DFT results

Within r²SCAN, Cd4SnO5 (R3m) (at 8 GPa) is found to have an electronic density of states near the Fermi level (within about 0.2 eV) of 0.098 states/eV per atom.
Ir2Co2PtAl5 (C2/m) was studied in DFT-LDA (remark: doubtful: it includes the strain energy of another functional's geometry), where its ΔHf equals -0.84 eV per atom.
Within HSE, SrCaSnPbTe4 (P2/m) (+3% uniaxial strain along [010]) is found to have a V/N of 34.9 Å3/atom.
Within HSE, Ag8CuBi3 (P3m1) is found to have a ΔHf of 0.18 eV per atom.
InNbF8 (Amm2) was studied in DD-RSH-CAM, where its optical absorption threshold at 10 per micron equals 10.43 eV, its R at 589 nm equals 3.847 %, its 589 nm refractive index equals 1.488, its extinction coefficient at 589 nm equals 0.000, its 193 nm refractive index equals 1.562 and its extinction coefficient at 193 nm equals 0.000.
Within r²SCAN, Mn2Sn (P-62m) (no spin) (remark: doubtful: it includes the strain energy of another functional's geometry) is found to have a ΔE vs. FM start of 1205 meV per Mn atom.
WRuCu (I4mm) (+2% biaxial strain in the (110) plane) was studied in r²SCAN, where its lattice parameter along the a axis equals 3.149 Å, its unit cell dimension c equals 8.566 Å, its theoretical density equals 13.63 g/cm³, its nearest-neighbor distance averaged over all atoms equals 2.604 Å, its shortest bond length from W to its first coordination sphere equals 2.593 Å and its longest W–neighbour distance in the first coordination sphere equals 3.149 Å.
Hg3ZnS2Te2 (P3m1) (-1.2% biaxial strain in the (0001) plane) was studied in r²SCAN, where its energy difference ΔE with respect to the unstrained lattice equals 2.302 meV/atom and its mean in-plane normal stress in the tension-positive convention equals -1.038 GPa.
Within HSE06+D3, LiH3O2 (C2/m) (+1.5% biaxial strain in the (001) plane) (remark: doubtful) is found to have a hole eff. mass (directional harmonic avg.) of 3.329 m_e.
Within rev-vdW-DF2, Sc3Pd2Ga4 (P-6) is found to have a ΔHf of -0.80 eV per atom.
Within vdW-DF, RhTeBr (P3m1) is found to have a bulk modulus K of 27 GPa.
Within PBEsol+DMFT, VRuCoAg (Pmmm) is found to have a maximum long-time d-shell magnetic moment in the paramagnetic phase of 0.962 μ_B, a maximum equal-time d-shell moment of 1.957 μ_B and a quasiparticle mass enhancement of 2.494.
Within GGA-PBEsol, K2PdH6 (Fm-3m) is found to have a bulk modulus K of 17 GPa.
InGaSTe (R3m) was studied in HSE12, where its theoretical lowest direct band-gap energy E_dir equals 1.605 eV.
Within GGA-PBEsol, LaCrC2 (Amm2) (at 8 GPa) (remark: doubtful: the average over energy may be far from the value at the Fermi level itself, and can even change the other way) is found to have an electronic density of states near the Fermi level (within about 0.2 eV) of 0.402 states/eV per atom.
Within GGA-PBEsol, Ba3Fe2O5 (Immm) is found to have a theoretical VBM–CBM gap of 0.00 eV.
MgCdY6Si4 (P4/mmm) was studied in GGA-PBEsol, where its theoretical density equals 4.808 g/cm³, its nearest-neighbor distance averaged over all atoms equals 3.037 Å, its lattice parameter along the a axis equals 3.622 Å, its unit cell dimension c equals 20.60 Å and its average Si-site bond length (8 nearest neighbors) equals 3.034 Å.
Sc7Ni2Te2 (Imm2) (-1.5% uniaxial strain along [100]) was studied in r²SCAN+rVV10, where its electronic density of states near the Fermi level (within about 0.4 eV) equals 0.816 states/eV per atom, its energy difference ΔE with respect to the unstrained lattice equals 1.555 meV/atom and its σ_uniaxial (tensile > 0) equals -1.614 GPa.
Ta3W2Mo3 (Pmmm) (+2% biaxial strain in the (001) plane) was studied in GGA-PBEsol, where its R at 589 nm equals 52.31 % and its 193 nm refractive index equals 1.028.
Within rigid-ion Morse (force field), ordered Sr0.8Ba0.2O (I4/m) is found to have a bulk modulus K of 71 GPa.
Within Stillinger-Weber (force field), ordered HgSe0.75Te0.25 (R3m) (+1% biaxial strain in the (0001) plane) is found to have an energy difference ΔE with respect to the unstrained lattice of 1.410 meV/atom and a mean in-plane normal stress in the tension-positive convention of 0.765 GPa.
La2NBi (P4/nmm) was studied in GGA-PBEsol, where its lattice parameter along the a axis equals 4.771 Å, its unit cell dimension c equals 9.416 Å, its theoretical density equals 7.760 g/cm³ and its nearest-neighbor distance averaged over all atoms equals 2.601 Å. As measured, it has a = 4.806, c = 9.483 Å.
Gd2NBi (P4/nmm) was studied in GGA-PBEsol, where its theoretical VBM–CBM gap equals 0.00 eV.
chalcopyrite silver indium telluride (+1% biaxial strain in the (100) plane) was studied in GGA-PBEsol (remark: doubtful: the gap is so narrow that the bands may be crossed or inverted), where its theoretical VBM–CBM gap equals 0.07 eV. Experimentally, unstrained AgInTe2 (I-42d) has a band gap of 0.96 eV.
Within SG4, Ca2ZrPt7P3 (I-4m2) is found to have a ΔHf of -1.03 eV per atom.
MoCr3Al2C2 (P3m1) was studied in PET-OMat-S (machine-learned potential), where its modulus of rigidity (Hill average) equals 110.5 GPa, its VRH Young's modulus equals 272.8 GPa, its elastic stiffness coefficient c11 equals 311.2 GPa, its elastic stiffness coefficient c12 equals 71.60 GPa, its elastic stiffness coefficient c13 equals 118.0 GPa and its elastic stiffness coefficient c33 equals 309.3 GPa.
Au2N4TeSe (P-1) (P-1 order with 100% unlike pairs) was studied in PET-OMat-S+D3(BJ) (machine-learned potential) (remark: doubtful: it relaxed to a cell whose proportions differ from the given one's by over 8%), where its bulk modulus K equals 8 GPa.
stannite-type CZGS was studied in SOGGA, where its theoretical VBM–CBM gap equals 0.45 eV. Measurements on Cu2ZnGeS4 (I-42m) find a band gap of 2.25 eV (stannite, 300 K, direct).
Within GGA-PBEsol, Ca3Fe2O5F2 (I4/mmm) (remark: doubtful) is found to have a ΔHf of -2.51 eV per atom.
Within rSCAN, Lu2Os2O7 (Fd-3m) (remark: doubtful: it includes the strain energy of another functional's geometry) is found to have a ΔHf of -2.29 eV per atom.
Within HISS, ZrMnCoSn (F-43m) is found to have a lowest optical-branch frequency at the BZ center (negative for an imaginary mode) of 205.9 1/cm.
Within HSE, Ta2Ti2Cu3 (P3m1) is found to have an electronic density of states near the Fermi level (within about 0.2 eV) of 0.810 states/eV per atom.